DFT results

Calculations on ScLaAl2Si2 (P-3m1) with PBEsol yield a calculated band gap E_g of 0.0 eV.
With r2SCAN, we obtain for Ba2CuTeO6 (I4/mmm) a volume per atom of 14 Å^3/atom. Experiment gives Ba2CuTeO6 (I4/m) a volume of 13.50 Å³/atom (diffraction).
With r2SCAN, we obtain for SrRhSi (P4/nmm) (with the lattice vectors of SrCoSi) a D(E) averaged from about 0.2 eV below to about 0.2 eV above E_F of 0.441 states/eV per atom.
Calculations on MgBeGe2As2P2 (C2) with PBEsol+D3 yield a calculated band gap E_g of 0.7 eV.
With HISS, we obtain for Ti4IrAu (P4/mmm) a volume per atom of 16 Å^3/atom.
Calculations on TiNbWCu (Pmmm) with r²SCAN+SOC yield a volume per atom of 16 Å^3/atom.
Calculations on Ba2CrNbSO5 (I4mm) with AM05 (remark: not the ground state) yield a maximum local spin moment of 2.758 Bohr magnetons.
With r²SCAN+rVV10, we obtain for Ge2S3Se (Pm) (-1% biaxial strain in the (100) plane) a lattice parameter a of 6.016 Å, a unit-cell parameter b of 3.428 Å, a c lattice constant of 5.923 Å, a mass per unit volume of 4.356 g/cm3, an average nearest-neighbor distance ⟨d_NN⟩ of 2.415 Å and a shortest bond length from Ge to its first coordination sphere of 2.386 Å.
Calculations on LaAlSn (P-6m2) with r2SCAN (remark: without LO-TO splitting) yield a highest Γ-point phonon frequency of 309 cm-1.
Calculations on Mg4Nb2O9 (P63/m) with SevenNet-l3i5+D3(BJ) (machine-learned potential) yield an E_f of -2.7 eV atom⁻¹. When Mg4Nb2O9 (P-3c1) is measured, the formation enthalpy is -4424 kJ/mol (powder, DSC heat of reaction of MgO with Nb2O5).
With r2SCAN, we obtain for CaNi4SiP2 (P4/mmm) an intrinsic resistivity at 300 K of 20 uOhm cm.
Calculations on W2B (I4/mcm) (under uniaxial strain of +4.5% in the [100] direction) with SCAN+rVV10 yield a D(E) averaged from about 0.2 eV below to about 0.2 eV above E_F of 0.515 states/eV per atom, an E_strain of 28.74 meV per atom and a uniaxial normal stress (compression negative) of 16.52 GPa.
With r²SCAN+D3(BJ)-ATM, we obtain for CaGa2As2O7 (R32) (remark: doubtful: it includes the strain energy of another functional's geometry) an E_f of -2.0 eV atom⁻¹.
With optPBE-vdW, we obtain for K2SnBr4 (C2/m) (remark: doubtful: it relaxed to a cell whose proportions differ from the given one's by over 8%) an electron band mass of 0.63 m0.
With PBEsol, we obtain for BePbSn2Te4 (P2/m) a compression modulus of 49 GPa.
Calculations on Al3GaP2AsSb (Pmm2) with HISS yield an electron band mass of 0.27 m0.
Calculations on ZrAgAl (P-6m2) with PBEsol (remark: without LO-TO splitting) yield a highest Γ-point phonon frequency of 312 cm-1.
With MACE-MPA-0+D3(BJ) (machine-learned potential), we obtain for Sc2SiGeS6 (R3) a volume per atom of 21 Å^3/atom.
Calculations on Mg3SSe2 (Immm) with r2SCAN yield a maximum first-shell bond length around sulfur of 2.690 Å.
Calculations on Co2NbSi2 (Fmmm) with r²SCAN-L yield a volume per atom of 13 Å^3/atom.
Calculations on TaIrRhZn (I-4m2) (under uniaxial strain of +1.5% in the [001] direction) with r2SCAN yield a calculated band gap E_g of 0.0 eV.
Calculations on ordered Mg0.2Cd0.8O (I-4) (under uniaxial strain of -1.5% in the [001] direction) with HSE06 yield a calculated band gap E_g of 1.6 eV.
Calculations on orthorhombic LaScO3 (Pnma) with r2SCAN yield an ε_s of 30. As measured, it has a static permittivity of 30 (298 K).
Calculations on ordered Cd0.75Zn0.25Te (P3m1) with GW (G0W0 from HSE06) yield a calculated minimum direct energy gap of 1.901 eV.